Calculated properties

At the PBE+D3(BJ) level, ZnO in F-43m (+2% uniaxial strain along [001]) shows an atomic volume of 12.1 Å³/atom. In experiments on unstrained ZnO (P63mc), the volume is 11.90 Å³/atom (298 K, diffraction).
At the rSCAN level, trigonal B3AlP4 in P3m1 shows a calculated energy band gap of 0.00 eV.
According to r²SCAN, rock-salt NaCl in Fm-3m (-1.5% biaxial strain in the (001) plane) has a lowest ω_opt(Γ) (< 0 if imaginary) of 169.2 cm⁻¹.
At the PBE+D3(BJ) level, 2H-SiC in P6_3mc (-2.25% biaxial strain in the (10-10) plane, other dimensions held) shows a calculated lowest direct band-gap energy E_dir of 3.946 eV. Measurements on unstrained SiC (3C, F-43m) find a smallest direct gap of 6.0 eV (298 K).
At the GGA-PBEsol level, rhombohedral ordered Ga0.5In0.5N in R-3m shows a density of 8.035 g cm⁻³, an average nearest-neighbor distance of 2.189 Å, a lattice parameter a of 3.138 Å, a c of 15.45 Å and a mean distance d_avg of the 6 nearest atoms from the Ga site of 2.154 Å.
At the r²SCAN level, tetragonal Ag2InAu in P4/mmm shows a formation energy of -0.11 eV/atom.
According to GGA-PBEsol, trigonal B8P7N in P3m1 (remark: doubtful) has a relative permittivity εr (electronic contribution, averaged over directions) of 9.243, a κl,avg (300 K) of 182.8 W/(m·K), a lattice thermal conductivity κ⊥ (normal to c) at room temperature of 191.6 W/(m·K), a lattice contribution to the c-axis thermal conductivity at room temperature of 165.3 W/(m·K), an isotopically pure lattice thermal conductivity κ_pure at room temperature, averaged over x, y and z of 193.0 W/(m·K) and a zero-frequency electronic refractive index (directional average) of 3.040.
At the PBE+D3(BJ) level, rock-salt AgCl in Fm-3m (at 6 GPa) shows a calculated lowest direct band-gap energy E_dir of 3.567 eV. Measurements on AgCl (Fm-3m) at ambient pressure find a smallest direct gap of 5.15 eV.
At the GGA-PBEsol level, hexagonal TiWHfC in P-6m2 shows a calculated energy band gap of 0.00 eV.
According to PET-OMAD-S (machine-learned potential), galena (PbS) in Fm-3m (-1.5% biaxial strain in the (001) plane) has an atomic volume of 25.0 Å³/atom. Experiment gives unstrained PbS (Fm-3m) a volume of 26.06 Å³/atom (250 K, diffraction).
At the PET-OMAD-S (machine-learned potential) level, wurtzite BeO (at 12 GPa) shows a G_VRH of 154.2 GPa, a Hill-averaged Young's modulus of 386.4 GPa, an elastic constant C11 of 482.0 GPa, an elastic constant C12 of 174.0 GPa, an elastic constant C13 of 117.9 GPa and an elastic constant C33 of 565.0 GPa. In experiments on BeO (P63mc) at ambient pressure, the shear modulus is 159 GPa, the Young's modulus is 345 GPa and the C13 is 88.48 GPa (single crystal, 300 K). In experiments on BeO (bromellite, P63mc) at ambient pressure, the C11 is 470 GPa (298 K), the C12 is 127 GPa and the C33 is 494 GPa (298 K).
At the GGA-PBEsol level, cubic ordered Sn0.875Si0.125 in P-43m shows a density of 5.441 g cm⁻³, an average nearest-neighbor distance of 2.710 Å, a lattice parameter a of 6.400 Å, an average distance from Sn to its 4 nearest neighbors of 2.791 Å and an average distance from Si to its 4 nearest neighbors of 2.648 Å.
At the PET-OMAD-S (machine-learned potential) level, trigonal ScAl2N3 in P3m1 shows an elastic constant C44 of 48.95 GPa, a ν_VRH of 0.311, a polycrystalline longitudinal sound velocity of 9.013 km/s, a polycrystalline shear wave velocity of 4.723 km/s and a ΘD (elastic) of 693.0 K.
At the r²SCAN+rVV10 level, cubic ordered Li2Se0.25S0.75 in Pm-3m (remark: doubtful: it includes the strain energy of another functional's geometry) shows a ΔE_mix vs. Fm-3m Li2S and Fm-3m Li2Se of 5.139 meV/atom.
At the r²SCAN level, trigonal TiVCN in P3m1 shows an electron-phonon resistivity at 300 K of 28.8 μΩ cm.
According to revPBE+D3(BJ), rock-salt RbBr in Fm-3m has a calculated energy band gap of 4.50 eV. In the lab, it shows a band gap of 7.2 eV (NaCl structure).